First-principles data

Ni21SnB20 (Pm-3m)
functional: r2SCAN meta-GGA
remark: metallic, and in good metals electrons carry most of the heat
bulk over shear modulus: 2.13
longitudinal sound speed: 6.90 km/s
transverse sound speed: 3.71 km/s
mean sound speed: 4.14 km/s
Debye temperature: 601 K
minimum lattice thermal conductivity: 1.9 W/(m K)

Sc3Mn2RhSi3 (Amm2)
functional: r2SCAN meta-GGA
remark: metallic, and in good metals electrons carry most of the heat
bulk over shear modulus: 1.43
longitudinal sound speed: 6.66 km/s
transverse sound speed: 4.00 km/s
mean sound speed: 4.43 km/s
Debye temperature: 520 K
minimum lattice thermal conductivity: 1.3 W/(m K)

Fe2NiZnN (Cmmm)
functional: r2SCAN meta-GGA
remark: metallic, and in good metals electrons carry most of the heat
bulk over shear modulus: 2.25
longitudinal sound speed: 6.15 km/s
transverse sound speed: 3.25 km/s
mean sound speed: 3.63 km/s
Debye temperature: 488 K
minimum lattice thermal conductivity: 1.4 W/(m K)

Ag2Te (P2_12_12_1)
functional: r2SCAN meta-GGA
bulk over shear modulus: 3.01
longitudinal sound speed: 2.98 km/s
transverse sound speed: 1.43 km/s
mean sound speed: 1.61 km/s
Debye temperature: 168 K
minimum lattice thermal conductivity: 0.40 W/(m K)
measured: Ag2Te (P21/c): mean speed of sound 1.36 km/s (polycrystal, 98% dense, average of measured longitudinal and transverse speeds); Ag2Te (α, monoclinic, P21/c): Debye temperature 150 K (80 K)